crystal	space group	case	method	remark	net magnetic moment μ [μB/atom]	experimental value
CrTiN2	P4/mmm	(110) surface plane, 8.3 Å thick	PBE	-	0.68	-
Co4SiGe	P21/m	(010) surface, 5.6 Å film	LDA	-	0.59	-
CsCoCl3	P63/mmc	-	optB88-vdW	-	0.60	-
Co5Ge2Si3	C2/m	(100) surface, 17.9 Å film	r²SCAN	-	0.26	-
MnFeNi2	I-4m2	(100) surface, 7.1 Å film	PBE	-	1.94	-
GeCrTe3	-	atomically thin sheet	revPBE	-	0.60	-
TiIrBr6	C2/c	-	rev-vdW-DF2	-	0.12	-
Au4Cr	I4/m	(110) surface plane, 13.8 Å thick	RPBE	-	0.84	-
GaCrS2Br2	Pmm2	-	r²SCAN	-	0.50	-
2H-vanadium(IV) telluride	-	atomically thin sheet, 1 monolayer	rev-vdW-DF2	-	0.33	-
CoNi3O6	R3	-	r²SCAN	-	0.30	-
Ni2PtFe3	C2/m	(100) surface plane, 7.7 Å thick	PBEsol	-	1.67	-
Fe3Ni2	C2/m	(100) surface, 17.0 Å film	AM05	-	1.82	-
ordered MnSe0.5Te0.5	P4mm	atomically thin sheet, layer count 3	LDA	-	0.72	-
VNbTa2TeSe7	-	atomically thin sheet	PBEsol	-	0.15	-
CoFe3	Pmma	-	PBEsol	-	2.27	Fe0.75Co0.25 (alloy, Im-3m): saturation moment per atom = 2.45 μB (magnetization)
AuCrO2	R-3m	(11-20) surface, 4.6 Å film	PBE	-	0.75	-
SnVO4	Cmmm	(100) surface plane, 6.5 Å thick	PBEsol	-	0.17	-
L12 Ni3Mn	Pm-3m	(111) surface, 8.1 Å film	PBEsol	-	1.30	-
NiPd	-	(110) film, about 8 Å thick ({100} on the underlying cubic axes), with Co for the outermost Ni	r²SCAN	-	0.93	-
chromous bromide	C2/m	-	PBEsol	not the ground state	1.33	-
Co3Fe2MnP3	Amm2	-	PBEsol	-	0.79	-
GdPt3	Pm-3m	(111) surface, 4.7 Å film	r²SCAN	-	1.76	-
nickel	-	(111) surface plane, 8.0 Å thick	WC	-	0.64	-